Calculated properties

Calculations on bixbyite-type Tm₂S₃ (on the r2SCAN structure) with G0W0@r2SCAN (remark: 4f levels left out) yield a calculated minimum direct band gap of 3.87 eV.
With HSE06, we obtain for rhombohedral perovskite CsGeBr₃ an atomic volume of 37.9 Å^3/atom.
Calculations on monoclinic MoO2 in P21/c with AM05 yield a local spin moment on Mo of 0.00 μB.
Calculations on NdPO₄ in P2₁/c, #14 with PBE0 (remark: 4f levels left out) yield a calculated minimum direct band gap of 8.32 eV.
Calculations on Nb₂Co₄O₉ in P3̄c1, #165 (on the r2SCAN+U structure) with HSE06 (remark: on the structure from r²SCAN+U, of the electrons alone, at long wavelengths) yield an optical index n of 2.20 and a birefringence Δn of 0.0893.
Calculations on hcp Tm with LDA (remark: 4f moments left out) yield a local spin moment on Tm of 0.00 μB. When it is measured, the ordered moment is 7 μB (hexagonal, for Tm, neutron diffraction).
With HSE06, we obtain for bcc Fe a local spin moment on Fe of 3.10 μB. Measurements on it find an ordered moment of 2.175 μB (α, for Fe, 300 K, spin moment).
Calculations on bixbyite Lu₂O₃ with SCAN yield an elastic stiffness constant C33 of 255 GPa, an elastic stiffness constant C44 of 84.3 GPa and an elastic stiffness constant C66 of 84.3 GPa.
Calculations on PtTe in R-3m with PBE0 yield a Debye characteristic temperature of 183 K.
With BEEF-vdW, we obtain for Os₂RbO₆ β-pyrochlore a longitudinal sound speed of 5.84 km s⁻¹, a vT of 3.41 km s⁻¹ and a Debye characteristic temperature of 457 K. Experiment gives it a Debye temperature of 230 K (beta-pyrochlore, powder, 1 K, calorimetric, specific heat).
Calculations on hcp Gd in P63/mmc with PBEsol yield an isotropic modulus of rigidity of 24.0 GPa, a polycrystalline Young's modulus E of 59.5 GPa, a Poisson's ratio (polycrystalline average) of 0.237, an elastic stiffness constant C11 of 74.3 GPa, an elastic stiffness constant C12 of 25.2 GPa and an elastic stiffness constant C13 of 16.3 GPa. Experimentally, Gd (P63/mmc) has a shear modulus of 22.4 GPa, a Young's modulus of 56.29 GPa, a Poisson's ratio of 0.26 (hcp), a C11 of 67.8 GPa (hexagonal, single crystal, 298 K), a C12 of 24.99 GPa (hexagonal, single crystal, 298 K) and a C13 of 20.7 GPa (hexagonal, single crystal, 298 K).
Calculations on Sc2Al in P63/mmc with PBEsol yield a lattice parameter a of 4.850 Å and a c-axis length of 6.086 Å. In the lab, it shows a = 4.888, c = 6.166 Å (Ni2In type, powder, X-ray diffraction).
With LDA, we obtain for cubic RbBH₄ in F4̄3m, #216 an isotropic modulus of rigidity of 10.2 GPa, a polycrystalline Young's modulus E of 26.0 GPa, a Poisson's ratio (polycrystalline average) of 0.275, an elastic stiffness constant C11 of 48.3 GPa, an elastic stiffness constant C12 of 4.7 GPa and an elastic stiffness constant C13 of 4.7 GPa.
With BLYP, we obtain for Na₂SO₃ in P3̄, #147 an atomic volume of 14.2 Å^3/atom. In experiments on it, the volume is 13.10 Å³/atom (diffraction).
Calculations on Pt in Fm-3m with SCAN yield a lattice parameter a of 3.913 Å. Experiment gives it a = 3.923 Å (cubic, 300 K).
Calculations on rutile MgF₂ in P4₂/mnm, #136 with HSE06 (remark: the highest of several in any direction) yield a LO phonon frequency at Γ of 617 1/cm.
With optB88-vdW, we obtain for wurtzite BeO in P6₃mc, #186 a B0 of 215 GPa. As measured, BeO (P63mc) has a bulk modulus of 220.1 GPa (wurtzite).
Calculations on chalcopyrite AgFeSe2 in I-42d with vdW-DF2 yield a local spin moment on Fe of 3.14 μB.
With PBE+D3, we obtain for trirutile CoSb₂O₆ (remark: D3 may have made this false) an atomic volume of 11.6 Å^3/atom. As measured, it has a volume of 11.14 Å³/atom (diffraction).
With PBEsol, we obtain for C15 Al₂Y a B0 of 85 GPa. As measured, Al2Y (Fd-3m) has a bulk modulus of 80 GPa.
Calculations on NbN in Fm-3m with r2SCAN+D3 yield an isotropic modulus of rigidity of 136 GPa, a polycrystalline Young's modulus E of 359 GPa, a Poisson's ratio (polycrystalline average) of 0.321, an elastic stiffness constant C11 of 733 GPa, an elastic stiffness constant C12 of 135 GPa and an elastic stiffness constant C13 of 135 GPa. As measured, it has a shear modulus of 165 GPa (Voigt average of elastic constants measured by neutron scattering), a Young's modulus of 360 GPa (cubic, 298 K), a Poisson's ratio of 0.26 (sound velocity), a C11 of 608 GPa (295 K, neutron scattering) and a C12 of 134 GPa (295 K, neutron scattering).
Calculations on CsCl-type RhSc with HSE06+D3 yield an atomic volume of 15.7 Å^3/atom. In the lab, it shows a volume of 16.45 Å³/atom (diffraction).
With revPBE, we obtain for Tl₂O in R3̄m, #166 (remark: it relaxed far from the starting structure) a lattice parameter a of 3.686 Å and a c-axis length of 59.035 Å. Experiment gives Tl2O (R-3m) a = 3.516, c = 37.84 Å (anti-CdI2 polytype, rhombohedral).
With HSE06, we obtain for low-temperature GeS₂ in Fdd2, #43 (remark: it relaxed far from the starting structure) a lattice parameter a of 10.950 Å, a b-axis lattice constant of 22.794 Å and a c-axis length of 8.325 Å. In experiments on it, a = 11.66, b = 22.34, c = 6.86 Å (diffraction, on the paper's own axes).